Simulation summary

crystal	symmetry	system	method	remark	result	expt.
AuIn4Sb	R-3m	(11-20) surface, 4.6 Å film	r2SCAN+SOC	doubtful	near-Fermi-level density of states (DOS, window half-width ≈ 0.2 eV) 0.398 states/eV per atom	-
Sr4AgAu3Bi4	P-43m	-	HSE06	-	mean atomic volume 30.3 Å³/atom	-
AuAg4	I4/mmm	(110) slab, slab thickness = 4.1 Å	HSE06	-	theoretical E_g 0.00 eV	-
SrPb2SnO	P4/mmm	-	r2SCAN+rVV10	doubtful: it includes the strain energy of another functional's geometry	mixing energy relative to Sr3SnO and Pb3SnO in the Pm-3m structure -92.81 meV atom⁻¹	-
CrAlSe3	P2_1/m	-	LDA	-	largest on-site spin moment 2.773 μB; direction-averaged hole mass m_h (harmonic mean) 1.849 mₑ	-
KAuBr6	P-1	Ba substituting for K, 1 in 4	PBEsol	-	substitutional energy -2.35 eV	-
ZnTiO3	P-1	(001) surface, 10.0 Å film	PBEsol	-	IP 7.42 eV	-
CaCoGa4	P2_1/m	Ir_Co defect, 1/4 substitution	HISS	-	near-Fermi-level density of states (DOS, window half-width ≈ 0.4 eV) 0.345 states/eV per atom	-
ScTe	P63/mmc	In substituting for Sc, 1 in 16	PBEsol	-	substitutional energy 2.31 eV	-
delafossite LaCuO2	-	-	r2SCAN	-	lattice constant a 3.845 Å; c-axis lattice parameter 16.95 Å	a = 3.83, c = 17.1 Å (diffraction)
Ir4Cu	I4/m	(101) surface, 12.8 Å film	vdW-DF-cx	-	work function φ 4.51 eV	-
AgAl	P2_1/m	(001) slab, slab thickness = 6.6 Å	r2SCAN+D3(BJ)-ATM+SOC	doubtful: it includes the strain energy of another functional's geometry	specific surface energy 1.05 J m-2	-
Be2Sn2PAs3	C2	S substituting for P, 1 in 6	HSE06	-	theoretical maximum bandgap in the neighbourhood of the Fermi energy 1.301 eV; theoretical electronic gap between occupied and empty levels 0.000 eV	-
BaPt2Zn2	I4/mmm	Sr_Ba defect, 1/5 substitution	r2SCAN	-	near-Fermi-level density of states (DOS, window half-width ≈ 0.4 eV) 0.343 states/eV per atom	-
Fr2LiInCl6	Fm-3m	neutral Cl vacancy, 30-atom cell	PBEsol	-	total magnetization of the cell 1 μB; largest on-site spin moment 0.272 μB	-
Sc4IrZn3	P4/mmm	neutral Ir vacancy, 32-atom cell	PBEsol	-	near-Fermi-level density of states (DOS, window half-width ≈ 0.4 eV) 0.692 states/eV per atom	-
Na3Sn2F6Cl	R-3c	Ca substituting for Na (site 2 of 2), 1 in 6	r2SCAN+rVV10	-	theoretical electronic gap between occupied and empty levels 0.000 eV	-
SrMgPd4Sn2	R-3m	(11-20) slab, slab thickness = 4.5 Å	PBEsol	-	work function φ 3.85 eV	-
ZrTaPtGe2	Cm	-	r2SCAN	doubtful: the cell and its end members may not have kept one structure	mixing energy relative to Zr2PtGe2 and Ta2PtGe2 in the C2/m structure 26.52 meV atom⁻¹	-
CaRuGa2	R-3m	(11-20) slab, slab thickness = 8.4 Å	HSE06	-	work function φ 4.31 eV	-
hexagonal YInO3	P6_3cm	-	HSE06	-	theoretical maximum bandgap in the neighbourhood of the Fermi energy 3.581 eV; theoretical electronic gap between occupied and empty levels 3.581 eV	band gap 3.8 eV (powder, diffuse reflectance edge)
BaNiO2	Cmcm	(100) surface, 5.6 Å film	r2SCAN+rVV10	-	theoretical E_g 0.71 eV	-
SnGe	P-1	Sb_Sn defect (site 2 of 3), 1/12 substitution	HSEsol	-	near-Fermi-level density of states (DOS, window half-width ≈ 0.4 eV) 0.165 states/eV per atom	-
Ba4P2O	Cmce	(110) surface, 9.7 Å film	HSE06	-	theoretical E_g 1.41 eV	-